(100) SnTiSr₂O₆ surface [I4/m, #87], t_film = 5.7 Å by PBE => ionization energy 5.40 eV
(100) tetragonal WO₃ surface [P4/ncc, #130], t_film = 13.2 Å by PBE => ionization energy 8.67 eV
AlN, (110) thin film, ~9 Å thick, outermost Al replaced by Ga by PBE+D3 => ionization energy 4.57 eV
ScSbSe2S, sheet by HSE06 (remark: doubtful) => ionization energy 5.23 eV
Mo₃S₄Se₂ [Cm, #8], 2D sheet, 2L by PBE+D3(BJ) (remark: doubtful) => ionization energy 5.75 eV
wurtzite GaN [P63mc], (10-10) surface, 8.4 Å film by PBE0@PBE => ionization energy 6.85 eV; vs experimental value: GaN (P63mc): ionisation energy 7.5 eV (p-type; sum of electron affinity and band gap)
(001) MgGeO₂ surface [Pnma, #62], t_film = 15.1 Å by PBE0@PBE => ionization energy 6.10 eV
hawleyite (CdS), (110) facet, t_film = 6.2 Å by r²SCAN => ionization energy 6.10 eV; vs experimental value: CdS (phase not stated): ionisation energy 6.7 eV (single crystal, (110) face, 1x1 surface)
rhombohedral GeSe, 2D sheet, 1L by LDA (remark: doubtful) => ionization energy 6.10 eV; vs experimental value: GeSe (orthorhombic layered, Pnma): ionisation energy 5.48 eV (XPS)
(010) InCuSSe surface [Cc, #9], t_film = 12.2 Å by optB88-vdW => ionization energy 5.17 eV
(100) NaK₄Cl₅ surface [C2/m, #12], t_film = 6.4 Å by LDA => ionization energy 4.72 eV
ZrHfSe₄, 2D sheet by PBEsol => ionization energy 5.50 eV